DFT results

crystal & space group & system & method & remark & result & measured \\
\hline
InSr$_2$Si & C2, monoclinic & - & MACE-MPA-0 (machine-learned potential) & - & volume per atom 32.1 A^3/atom & - \\
lanthanum copper oxysulfide & P4/nmm, tetragonal & at a pressure of 5 GPa & DFT (PBEsol) & - & lowest Γ-point phonon frequency excluding acoustic modes (imaginary reported as negative) 82.86 cm-1; direction-averaged optical dielectric constant 7.833; long-wavelength index of refraction (isotropic average) 2.799 & - \\
InAlPAs & Pmm2 & -2.4% biaxial strain in the (010) plane & r2SCANh & - & computed energy band gap 1.76 eV & - \\
AlCu & P6/mmm, hexagonal & - & EAM (force field) & without LO-TO splitting & highest phonon wavenumber at q = 0 (without LO–TO splitting) 312 cm-1 & - \\
AlInScZr & I4/mmm, tetragonal & - & hybrid DFT (HSE06) & - & aggregate compressional wave velocity V$_P$ 5.407 km/s; aggregate shear-wave velocity V$_S$ 3.136 km/s; Debye temperature from elastic wave velocities 378.0 K & - \\
ordered Ga$_{0.8}$Al$_{0.2}$P$_{0.2}$As$_{0.8}$ & R3m, rhombohedral & biaxially strained by -0.75% in the (0001) plane & PET-OMat-S+D3(BJ) (machine-learned potential) & - & volume per atom 22.1 A^3/atom & - \\
Al$_2$CaC$_2$ & P-3m1, trigonal & - & DFT (r2SCAN) & - & ω$_{max}$(Γ) of the simulation cell 672.0 cm-1 & - \\
w-boron nitride & - & - & DFT (PBEsol) & - & volume per atom 5.9 A^3/atom & BN (F-43m): volume 5.91 Å³/atom (diffraction) \\
CsRbAuSb & P21/m & on the lattice of CsRbAgSb & B3LYP & - & computed energy band gap 1.98 eV & - \\
AlInO$_3$ & R3c, rhombohedral & - & MVS & doubtful & direction-averaged hole mass m$_h$ (harmonic mean) 3.082 m₀ & - \\
ordered Sr$_{0.5}$Ca$_{0.5}$CuGa & P-3m1, trigonal & - & hybrid DFT (HSE06) & - & heat of formation -0.28 eV/atom & - \\
Ag$_2$GeSSe$_2$ & Imm2, orthorhombic & - & DFT (PBEsol) & - & heat of formation -0.15 eV/atom & - \\
MgPb3Sn2S6 & P3m1 & - & DFT (r2SCAN) & without LO-TO splitting & highest phonon wavenumber at q = 0 (without LO–TO splitting) 283 cm-1 & - \\
ZnCd$_5$Se$_6$ & P3m1, trigonal & fixed Cd$_5$ZnS$_6$ cell & B3LYP+SOC & - & computed minimum direct energy gap 1.951 eV & - \\
BeGeN2 & I-42d & - & PET-MAD-S 1.6 (machine-learned potential) & without LO-TO splitting & highest phonon wavenumber at q = 0 (without LO–TO splitting) 790 cm-1 & - \\
Mg$_4$CsAs$_3$ & P4/mmm, tetragonal & - & DFT (PBEsol) & - & volume per atom 26.4 A^3/atom & - \\